Computed values

Task: estimate the PET-OMat-S (machine-learned potential) result for cubic Ca$_3$CSe (Pm$\bar{3}$m, cubic).
Answer: energy of formation -0.58 eV/atom

Task: estimate the PET-OMat-S (machine-learned potential) result for orthorhombic ZrHfN (Cmmm, orthorhombic) (remark: without LO-TO splitting).
Answer: top optical phonon 503 cm-1

Task: estimate the GFN1-xTB (tight binding) result for beta-HgCu$_2$I$_4$ (I$\bar{4}$2m, tetragonal) (under biaxial strain of -2.4% in the (100) plane).
Answer: volume 32.7 Å³/atom
Experimentally, unstrained HgCu2I4 (I-42m) has a volume of 32.45 Å³/atom (diffraction).

Q: What does PET-MAD-S 1.6 (machine-learned potential) give for tetragonal Al$_2$GaYN$_4$ (P$\bar{4}$2m, tetragonal) (shear strain of +3.6% between the [110] and [001] directions)?
A: The energy relative to the unstrained cell is 4.802 meV/atom and the shear stress is 3.365 GPa.

Q: What does BLYP+D3(BJ) give for moschelite (HgI) (remark: doubtful: it relaxed to a cell whose proportions differ from the given one's by over 8%)?
A: The calculated smallest direct gap is 1.330 eV.

Q: What does DFT-PBE give for Pt2BeGa (Fm-3m)?
A: The energy of formation is -0.52 eV/atom.

Task: estimate the PBEsol+D3 result for rhombohedral BaCO$_3$ (R$\bar{3}$c, rhombohedral).
Answer: volume 16.4 Å³/atom
Experiment gives BaCO3 (Pnma) a volume of 15.19 Å³/atom (diffraction).

Q: What does DFT-PBE give for orthorhombic VScSi$_2$ (Pmma, orthorhombic) (external pressure of 7.5 GPa)?
A: The lattice constant a is 4.064 Å, the lattice constant b is 7.003 Å, the lattice constant c is 4.053 Å, the density is 4.379 g/cm³, the mean distance to the nearest neighbour is 2.567 Å and the shortest distance from V to its first shell of neighbours is 2.516 Å.

Q: What does DFT-PBEsol give for CuAu-ordered Ga$_{0.5}$Al$_{0.5}$N (under biaxial strain of +3% in the (110) plane) (remark: without LO-TO splitting)?
A: The top optical phonon is 673 cm-1.

Q: What does DFT-PBEsol give for perovskite-type RbNbO3 (Amm2) (-1.2% uniaxial strain along [001]) (remark: doubtful)?
A: The mean distance to the nearest neighbour is 2.082 Å and the shortest distance from O to its first shell of neighbours is 1.875 Å.

Task: estimate the DFT-PBEsol result for monoclinic Cu$_5$Ni (C2/m, monoclinic) (under biaxial strain of -0.75% in the (001) plane).
Answer: density of states within about 0.2 eV of the Fermi level 0.411 states/eV per atom, energy relative to the unstrained cell 1.536 meV/atom and mean in-plane stress, positive in tension -2.713 GPa

Q: What does optB88-vdW give for orthorhombic ordered W$_{0.25}$Mo$_{0.75}$S$_2$ (Imm2, orthorhombic) (under biaxial strain of -1% in the (010) plane)?
A: The volume is 18.3 Å³/atom.

Q: What does SevenNet-l3i5 (machine-learned potential) give for MgCo6Si6 (P6/mmm)?
A: The bulk modulus is 192 GPa.

Q: What does DFT-PBE give for trigonal TaZrN$_2$ (P$\bar{3}$m1, trigonal)?
A: The density is 10.65 g/cm³, the mean distance to the nearest neighbour is 2.253 Å, the lattice constant a is 3.033 Å, the lattice constant c is 5.878 Å and the mean distance from the Zr site to its 6 nearest neighbours is 2.356 Å.

Q: What does DFT-PBE give for trigonal AlIn$_2$N$_3$ (P3m1, trigonal)?
A: The volume is 14.3 Å³/atom.

Task: estimate the DFT-r2SCAN result for cubic Sr$_3$GeSe$_4$ (Pm$\bar{3}$m, cubic).
Answer: hole mass (harmonic mean over directions) 0.159 m_e